ZnCdMg2O4 [P4mm]
functional: GGA-PBEsol
average volume per atom: 10.6 A^3/atom

NiPtSi2 [Pmn2_1], [010] axis strained uniaxially by +3%
functional: vdW-DF-cx
average volume per atom: 13.8 A^3/atom

dihydrogen monoxide [P4_2nm]
functional: LDA
average volume per atom: 5.2 A^3/atom
observed: H2O (R-3): volume 8.45 Å³/atom (diffraction)

ordered MoSe1.5Te0.5 [P3m1], -0.8% (0001) biaxial strain
functional: rev-vdW-DF2
directionally averaged hole effective mass (harmonic mean): 1.429 m₀
strain-induced change in total energy: 1.766 meV/atom
mean in-plane stress (negative in compression): -1.573 GPa

CdZrCSe [P3m1]
functional: GGA-PBEsol
remark: doubtful
directionally averaged hole effective mass (harmonic mean): 0.721 m₀

Al2NiCo [P2_1], at a pressure of 3 GPa
functional: r²SCAN
a-axis length: 4.540 angstrom
cell parameter along the b axis: 4.534 angstrom
c-axis length: 4.547 angstrom
ρ_calc: 6.089 g/cm³
⟨d_NN⟩: 2.363 angstrom
minimum first-shell coordination distance d_min of Al: 2.347 angstrom

B2 nickel monoaluminide, -1% (001) biaxial strain
functional: GGA-PBE
minimum optical phonon frequency ω_min at the Γ point (imaginary modes negative): 291.2 1/cm

Zr2PbSrO6 [Pmm2], [010] axis strained uniaxially by -1.2%
functional: HSE06@PBE
remark: doubtful: the step to a band edge, which was taken from another method's bands, may not hold here
calculated band gap E_g: 4.80 eV

BiAsSe2Te [R3m]
functional: PBE+D3(BJ)
bulk modulus B_0: 43 GPa

TiWZr2Se8, atomically thin sheet
functional: GGA-PBEsol
E_vac − E_F: 5.09 eV

Bi4Sb2Se9, atomically thin sheet
functional: MACE-MPA-0 (machine-learned potential)
formation energy per atom: -0.37 eV per atom

ordered Sn0.5Si0.5O2 [P2], [100] axis strained uniaxially by -1.5%
functional: GGA-PBEsol
conduction-band effective mass: 0.47 m₀

Mo3WS7Se [P3m1]
functional: PBE+D3(BJ)
a-axis length: 3.165 angstrom
c-axis length: 24.34 angstrom
ρ_calc: 6.098 g/cm³
⟨d_NN⟩: 2.412 angstrom
minimum first-shell coordination distance d_min of S: 2.394 angstrom
maximum distance from S to its first-shell neighbors: 2.410 angstrom

ordered Ge0.375Si0.625 [P3m1], -2% (0001) biaxial strain
functional: GFN1-xTB (tight binding)
calculated direct band gap: 0.567 eV

CaZn3O4 [Amm2]
functional: MACE-MPA-0 (machine-learned potential)
average volume per atom: 13.7 A^3/atom

ordered Cd0.5Zn0.5F2, atomically thin sheet, uniaxial strain ε_xx = +3.6%, x ∥ shortest lattice vector
functional: HSE06@PBE
calculated band gap E_g: 6.24 eV

YScAl2O6 [P-3m1]
functional: MACE-MPA-0 (machine-learned potential)
formation energy per atom: -3.38 eV per atom

Sb5AlP6 [Pm]
functional: WC
remark: doubtful: it includes the strain energy of another functional's geometry
formation energy per atom: 0.02 eV per atom

AlGaO3 [Cm], [001] axis strained uniaxially by +1.6%
functional: GGA-PBEsol
strain-induced change in total energy: 1.913 meV/atom
longitudinal stress in uniaxial tension (+) or compression (−): 3.832 GPa

AlGa3SbPAs2 [Pm], -0.75% (001) biaxial strain
functional: GGA-PBEsol
remark: doubtful
directionally averaged hole effective mass (harmonic mean): 0.292 m₀

boron antimonide, atomically thin sheet, biaxial strain ε_∥ = -1%
functional: LDA
strain-induced change in total energy: 5.462 meV/atom
mean normal membrane stress (tension positive): -1.478 N/m

GeSi2 [I-4m2], uniaxial strain ∥ [001]: +2%, transverse dimensions constant
functional: GGA-PBEsol
directionally averaged hole effective mass (harmonic mean): 0.161 m₀
strain-induced change in total energy: 3.648 meV/atom
longitudinal stress in uniaxial tension (+) or compression (−): 2.804 GPa

VFeO3 [R3c]
functional: r²SCAN
density of states within about 0.2 eV of the Fermi energy: 0.365 states/eV per atom
spin polarization near the Fermi level: -100 %
largest atomic spin magnetic moment: 3.701 μ_B

Ga2Mn6CN [P4/mmm], uniaxial strain ∥ [001]: -2.25%, transverse dimensions constant
functional: rSCAN
net spin moment: 1.66 μ_B/atom